{"formula": "wurtzite zinc sulfide", "sg": "P6₃mc, #186", "case": "started as wurtzite", "xc": "SevenNet-l3i5+D3(BJ) (machine-learned potential)", "elastic constant C44 [GPa]": 24.68, "experiment": "C44 = 29 GPa (single crystal, ultrasonic)"}